Within r2SCAN meta-GGA, GdRu2Si2 in No. 139 is found to have an average volume per atom of 17 Å3/atom.

BaGa2As2 in P2/m was studied in r2SCAN+rVV10, where its average volume per atom equals 26 Å3/atom. In experiments on BaGa2As2 (P21/c), the volume is 25.62 Å³/atom (200 K, diffraction).

Within r2SCAN meta-GGA, GdTl in No. 123 is found to have an average volume per atom of 27 Å3/atom.

Within r2SCAN meta-GGA, KLiZnO2 in No. 12 is found to have an average volume per atom of 13 Å3/atom.

Bi2ZnO4 in No. 130 was studied in r2SCAN meta-GGA, where its average volume per atom equals 16 Å3/atom.

Cd2Sb2O7 in No. 74 was studied in r2SCAN meta-GGA, where its average volume per atom equals 12 Å3/atom.

Within r2SCAN+rVV10, Mg2Ga4Ge in No. 139 is found to have an average volume per atom of 19 Å3/atom.

Within r2SCAN+rVV10, Bi7RhSb24S48 in No. 8 is found to have an average volume per atom of 25 Å3/atom.

Sc4Nb4(PO4)8(SO4)3(SeO4) in No. 1 was studied in r2SCANh, where its average volume per atom equals 15 Å3/atom.

CaTh3N4 in No. 194 (non-spin-polarized) was studied in r2SCAN meta-GGA, where its average volume per atom equals 17 Å3/atom.

Ba2SrSeO6 in No. 225 was studied in r2SCAN meta-GGA, where its average volume per atom equals 15 Å3/atom.

Within r2SCAN meta-GGA, Na9ScMo6O24 in No. 148 is found to have an average volume per atom of 15 Å3/atom. Experimentally, Na9ScMo6O24 (R-3) has a volume of 15.60 Å³/atom (295 K, diffraction).

Within r2SCAN meta-GGA, YIrGe2 in Immm is found to have an average volume per atom of 19 Å3/atom.

Within r2SCAN meta-GGA, La2Ru3Ge5 in Ibam is found to have an average volume per atom of 19 Å3/atom.

Within r2SCAN meta-GGA, CsZnTl4 in No. 71 is found to have an average volume per atom of 35 Å3/atom.

RhTa11N12 in C2 was studied in r2SCAN meta-GGA, where its average volume per atom equals 11 Å3/atom.